[DFT (r2SCAN)] LaIr3B2 (P6/mmm, no. 191): cell volume per atom = 13.9 Å3/atom [experiment: volume 13.82 Å³/atom (diffraction)]
[DFT (r2SCAN)] Th(UO2)6(SO4)8 (Fm-3, no. 202): high-frequency dielectric constant ε_∞ = 2.31, min. optical phonon freq. = -31 1/cm, frequency of the highest optical mode at the Γ point (LO–TO splitting included) = 1263 1/cm
[r2SCAN+rVV10, from the Fermi surface] LaAuBi2 (P4/nmm, no. 129): average unscreened plasma frequency = 4.44 eV
[r2SCAN+rVV10, from the optical spectrum] Pt3Pb2Se2 (Pmmn, no. 59): free-carrier plasma frequency ω_p = 2.85 eV
[DFT (r2SCAN)] MgPdSn (Pnma, no. 62): flat-surface solar absorptance = 40 %, plasmonic FOM (−Re ε/Im ε) at 633 nm = 0.01, R(633 nm) = 56 %, visible light transmission (VLT) at 10 nm film thickness = 21 %, reflectance difference between polarizations at 633 nm = 14 points, ratio of the second-largest to the largest principal plasma energy = 0.77
[DFT (r2SCAN)] AgScO2 (P63/mmc, no. 194): maximum eigenvalue of the hole effective-mass tensor = 3.53 m0, vertical energy spacing from the valence band edge to the next band below = 0.29 eV, smallest vertical gap to the next band up among states near the conduction band edge = 1.22 eV, smallest energy separation to the next band among states near the valence band maximum = 0.00 eV, energy separation between the CBM and the opposite-spin conduction band edge = 0.00 eV, depth of the highest opposite-spin valence state below the valence band maximum = 0.00 eV
[DFT (r2SCAN)] PtPb2 (I4/mcm, no. 140): density = 14.15 g/cc, signed distance to the hull of all other phases (positive above) = 61 meV per atom, cohesive energy per atom = 3.94 eV/atom, DOS(E_F) = 0.48 per eV per atom
[DFT (r2SCAN)] zinc blende AlP: density = 2.34 g/cc, signed distance to the hull of all other phases (positive above) = -587 meV per atom, cohesive energy per atom = 4.23 eV/atom [experiment: density 2.4 g/cm³ (cubic, 300 K), cohesive energy 197.6 kcal/mol (atomization energy per formula unit)]